compound; symmetry; system; method; remark; result; expt.
Ti2NbAl3; Cmmm; -; HSE06; -; theoretical bandgap energy 0.00 eV; -
La2AsTe; R-3m; -0.5% biaxial strain in the (11-20) plane; PET-OMat-S (machine-learned potential); without LO-TO splitting; highest Γ-point phonon frequency 169 cm-1; -
ZnGeO3; Pmma; -; HSE06; -; theoretical minimum direct energy gap 2.923 eV; -
W2C; R-3m; -; LDA; -; "DOS near EF (about ±0.2 eV) 0.444 states/eV per atom; mean Fermi speed 6.293 10⁵ m/s"; -
HgCd4Se2Te3; R3m; -; HSE06; -; formation energy from the elements -0.58 eV atom⁻¹; -
PbO; P6_3/mmc; on the lattice of BaO; PET-OMat-S (machine-learned potential); without LO-TO splitting; highest Γ-point phonon frequency 300 cm-1; -
TaW2B6; R-3m; -1% uniaxial strain along [11-20]; PBEsol; -; "DOS near EF (about ±0.2 eV) 0.303 states/eV per atom; E_strained − E_unstrained 1.362 meV atom⁻¹; σ (uniaxial, tension positive) -5.119 GPa"; -
SnCdTe2; P3m1; -1.5% biaxial strain in the (0001) plane; rVV10; -; "E_strained − E_unstrained 2.613 meV atom⁻¹; avg. in-plane stress (+ = tension) -0.745 GPa"; -
YTi2AlC; P4/mmm; -; SCAN+rVV10; -; atomic volume 17.1 A^3/atom; -
GaB4N4Sb; Imm2; -; r²SCAN+SOC; -; DOS near EF (about ±0.2 eV) 0.127 states/eV per atom; -
TaW2Nb; Pm; on the lattice of TaW2Mo; PBEsol; -; "DOS near EF (about ±0.2 eV) 0.636 states/eV per atom; mean Fermi speed 6.381 10⁵ m/s; polarization-averaged intraband plasma energy 7.856 eV; direction-averaged ρλ 6.963 10⁻¹⁶ Ω m²"; -
antifluorite Rb2O; -; -; WC; -; atomic volume 25.0 A^3/atom; volume = 25.52 Å³/atom (diffraction)
stannite BeCu2SnSe4; -; -; PBEsol; -; formation energy from the elements -0.38 eV atom⁻¹; -
Sc2GaP; Cmcm; -0.5% biaxial strain in the (001) plane; optPBE-vdW; -; "DOS near EF (about ±0.2 eV) 0.558 states/eV per atom; E_strained − E_unstrained 0.399 meV atom⁻¹; avg. in-plane stress (+ = tension) -0.702 GPa"; -
Re2MoS4Se2; P-6m2; -; rVV10; -; total magnetic moment per atom 0.03 Bohr magnetons per atom; -
KNaZn2P2; P-3m1; -; PBEsol; doubtful; "mean clamped-ion dielectric constant 8.714; directionally averaged long-wavelength refractive index 2.952"; -
BaCu2Ga2; I4/mmm; -; HSE06; doubtful: it includes the strain energy of another functional's geometry; formation energy from the elements -0.21 eV atom⁻¹; -
FeCo4Zn3; P4/mmm; -; r²SCAN; -; theoretical bandgap energy 0.00 eV; -
AgInZrSe3; P2_1/m; -; PBEsol; -; "GH 20.65 GPa; VRH-averaged elastic modulus E 52.32 GPa; Γ-point frequency of the computational cell's topmost phonon branch 230.1 cm-1; Poisson's ratio νH in the Hill approximation 0.267; polycrystalline longitudinal sound velocity 3.200 km s⁻¹; aggregate shear-wave velocity VS 1.804 km s⁻¹"; -
LaYBi2O4Se2; Amm2; -; r²SCAN; -; formation energy from the elements -2.22 eV atom⁻¹; -
Sr2BeP2; Cmc2_1; -; PET-OMat-S (machine-learned potential); -; B0 45 GPa; -
MoCo2; Immm; +1% biaxial strain in the (001) plane; PBEsol+DMFT; -; "maximum PM-phase persistent d-shell moment 0.418 μB; largest unscreened (instantaneous) d-shell local moment 1.773 μB; quasiparticle mass enhancement 1.693"; -
NaAg3ZrSe4; P-43m; +2% biaxial strain in the (111) plane; PBEsol; -; "E_strained − E_unstrained 2.235 meV atom⁻¹; avg. in-plane stress (+ = tension) 0.694 GPa"; -
SrAg2Al; R-3m; -; LDA; -; atomic volume 23.1 A^3/atom; -
TaO; R-3m; at 4 GPa; r²SCAN; without LO-TO splitting; highest Γ-point phonon frequency 368 cm-1; -
Sc6Ga2O; Fm-3m; on the lattice of Sc6Al2O; r²SCAN; -; DOS near EF (about ±0.2 eV) 1.063 states/eV per atom; -
Al4Sn2TeS; I-4; -; mBJ; doubtful; average electron effective mass 0.18 m0; -
LiCu3; Pmm2; -; HSE06; doubtful: it includes the strain energy of another functional's geometry; formation energy from the elements -0.02 eV atom⁻¹; -
Pd5In7; I4mm; -; HSE06; -; atomic volume 20.5 A^3/atom; -
SrCu4P2; R-3m; -; PBEsol; -; "second-order elastic constant C33 153.7 GPa; second-order elastic constant C44 34.86 GPa; Poisson's ratio νH in the Hill approximation 0.356; polycrystalline longitudinal sound velocity 4.790 km s⁻¹; aggregate shear-wave velocity VS 2.267 km s⁻¹; elastic-constant Debye temperature TD 306.5 K"; -
cinnabar (HgS); P3_221; +3% biaxial strain in the (0001) plane; r²SCAN+D3(BJ); doubtful: two programs disagree under rev-vdW-DF2; unit-cell parameter a 4.310 Å; unstrained HgS (cinnabar, P3121): a = 4.149, c = 9.495 Å (298 K, X-ray diffraction)
InAl3P2Sb2; R3m; -; optB88-vdW; -; atomic volume 27.1 A^3/atom; -